With r2SCAN, we obtain for a (100) slab of Nb3Mg5La7BaO24 (P1, #1) (against: InP) an E_vac − E_VBM (semilocal DFT) of 5.73 eV and an electron affinity (semilocal DFT) of 1.97 eV.
With r²SCAN+rVV10, we obtain for a (010) slab of CdMg2Te3 (Cc, #9) (atoms: as cut, against: water) an E_vac − E_VBM (semilocal DFT) of 5.27 eV and an electron affinity (semilocal DFT) of 2.88 eV.
With r²SCAN+rVV10, we obtain for a (010) slab of ordered In0.5Ga0.5AlO3 (Cm, #8) an E_vac − E_VBM (semilocal DFT) of 7.77 eV and an electron affinity (semilocal DFT) of 4.31 eV.
Calculations on a (110) slab of pyrochlore Ta2Cd2O7 with r²SCAN+rVV10 (remark: a learned potential puts a cut that couldn't be used 0.35 J/m² lower) yield an E_vac − E_VBM (semilocal DFT) of 5.27 eV and an electron affinity (semilocal DFT) of 2.66 eV.
Calculations on a (110) slab of MgSr2TeO6 (C2/m, #12) with r²SCAN+D3 yield an E_vac − E_VBM (semilocal DFT) of 4.70 eV and an electron affinity (semilocal DFT) of 1.07 eV.
With r²SCAN+rVV10, we obtain for a (0001) slab of TiK2TeO6 (P-31c, #163) (against: water) an E_vac − E_VBM (semilocal DFT) of 3.76 eV and an electron affinity (semilocal DFT) of 0.98 eV.
With r²SCAN+rVV10, we obtain for a (110) slab of Cd5OS4 (Cmc21, #36) (remark: about 0.4 eV more on a face of like energy) an E_vac − E_VBM (semilocal DFT) of 6.13 eV and an electron affinity (semilocal DFT) of 5.23 eV.
Calculations on a (110) slab of SnCa2O4 (Pbam, #55) with r²SCAN+rVV10 yield an E_vac − E_VBM (semilocal DFT) of 4.74 eV and an electron affinity (semilocal DFT) of 1.23 eV.
Calculations on a (001) slab of SnZn2O4 (P4122, #91) with r²SCAN+rVV10 yield an E_vac − E_VBM (semilocal DFT) of 6.50 eV and an electron affinity (semilocal DFT) of 4.51 eV. As measured, SnZn2O4 (Fd-3m) has an ionisation energy of 7.94 eV and an electron affinity of 4.33 eV.
With r²SCAN+rVV10, we obtain for a (001) slab of GeSe3 (P21/m, #11) (against: water) (remark: from the mean of two faces 0.3 eV apart; the crystal distorts in a learned potential) an E_vac − E_VBM (semilocal DFT) of 4.79 eV and an electron affinity (semilocal DFT) of 4.60 eV.
Calculations on a (110) slab of zinc-blende ZnTe with r2SCAN yield an E_vac − E_VBM (semilocal DFT) of 5.37 eV and an electron affinity (semilocal DFT) of 3.58 eV. In the lab, it shows an ionisation energy of 5.75 eV ((110) face). In the lab, ZnTe (F-43m) shows an electron affinity of 3.53 eV.
With r²SCAN+rVV10, we obtain for the (100) surface of Ga2AlN3 (Cmc21) an E_vac − E_VBM (semilocal DFT) of 6.29 eV and an electron affinity (semilocal DFT) of 3.11 eV.